formula & symmetry & system & method & remark & result & lab value \\
\hline
(100)-oriented BaTe₃ surface & P4̄2₁m, no. 113 & thickness t = 7.9 Å & PBEsol & - & IP 5.2 eV & - \\
VSe₂ & P3̄m1, no. 164 & 2D sheet, 2L & PBEsol & - & electronic DOS in a window of about ±0.2 eV centered on the Fermi energy 0.767 states/eV per atom; highest spin moment of any atom 0.001 μ_B & - \\
PbSrSi₂O₆ & P4/mmm, no. 123 & - & PBEsol & - & volume 10 Å³ per atom & - \\
ordered HfSSe₀.₅Te₀.₅ & P3m1, no. 156 & - & r2SCAN+D3(BJ) & doubtful: the average over energy may be far from the value at the Fermi level itself, and can even change the other way & electronic DOS in a window of about ±0.4 eV centered on the Fermi energy 0.197 states/eV per atom & - \\
PtPdSe2TeS & - & sheet & PBE & doubtful & IP 5.3 eV & - \\
(101̄1)-oriented CaAl2Si2-type Cd₂BaAs₂ surface & - & thickness t = 3.5 Å & PBE & - & average distance from each atom to its closest neighbor 2.809 Å; slab thickness between the outermost nuclei 1.340 Å; closest atom–atom distance 2.685 Å & - \\
GeSi2N4 & P21/m & - & HSE06@PBE & - & theoretical band gap E_g 4.9 eV & - \\
hexagonal WSi2 & P6222 & neutral F interstitial, 27-atom cell, W-rich & PET-MAD-S 1.6 (machine-learned potential) & - & energy of formation 2.7 eV & - \\
CoTe2 & P-3m1 & - & vdW-DF-C09 & - & enthalpy of formation -0.1 eV atom⁻¹ & CoTe2 (Pnnm): formation enthalpy = -19.5 kcal/mol (measured at 603-723 K, corrected to 298 K with estimated heat capacity change, emf cell) \\
TaMoN2 & P-3m1 & (10-10) surface, 7.5 Å film & PBEsol & - & average distance from each atom to its closest neighbor 2.121 Å; slab thickness between the outermost nuclei 6.223 Å; closest atom–atom distance 2.087 Å & - \\
NbPSe & C2/m, no. 12 & - & PBEsol & - & volume 17 Å³ per atom & NbPSe (Immm): volume = 17.15 Å³/atom (diffraction) \\
Hf₂Si₃C₅ & Cm, no. 8 & Ta replacing Hf (Ta_Hf) (site 1 of 2), 1 out of 6 & LAK & doubtful: it includes the strain energy of another functional's geometry & substitution energy 0.6 eV & - \\